DFT results

crystal & space group & case & theory & result & experiment \\
\hline
CaZn(SCN)4 & C2 & - & DFT-r2SCAN & ε∞ (r2SCAN) 3.19 & - \\
BeTh(BO₃)₂ & C2/c, no. 15 & - & r²SCAN, of the electrons alone, at long wavelengths & index of refraction (n) 1.854; birefringence magnitude 0.085 & - \\
YSbI₆ & P312, no. 149 & - & PBE+D3 & atomic volume 41.1 Å³ per atom & - \\
NaSb(PO4)2 & C2/m & - & r²SCAN+rVV10 & lowest zone-centre optical mode frequency 71 cm⁻¹; highest phonon frequency at Γ with the non-analytical term correction 1319 cm⁻¹ & - \\
barium yttrium tantalate & Fm3̄m, no. 225 & - & DFT-HSE06 & theoretical smallest valence-to-conduction band separation at the same k-point 5.00 eV; ρ 7.07 g/cc; decomposition energy ΔEd (compound minus competing phases) -63 meV/atom & band gap = 4.6 eV (powder, diffuse reflectance) \\
Li3FeN2 & Ibam & - & DFT-r2SCAN & maximum eigenvalue of the hole effective-mass tensor 5.06 m0; vertical energy spacing from the valence band edge to the next band below 0.26 eV; minimum interband spacing to the next-higher band over near-edge electron states 0.05 eV; smallest separation ΔE_min to the next band for near-edge hole states 0.00 eV; abs(Ec↑ − Ec↓) 0.00 eV; abs(Ev↑ − Ev↓) 0.00 eV & - \\
antimony(III) fluoride & Imm2, no. 44 & - & HSE06+D3 & atomic volume 16.4 Å³ per atom & SbF3 (Ama2): volume = 16.76 Å³/atom (diffraction) \\
BaPd2Pb2 & P4/nmm & wavelength: 532, thickness: 10 & DFT-PBEsol & plasma energy (minimum over polarisation directions) 3.05 eV; R at 532 nm 48 %; plasmonic quality factor −ε1/ε2 at 532 nm 0.44; L* value 78; CIELAB red–green component 5; b* component in CIE L*a*b* color space 18 & - \\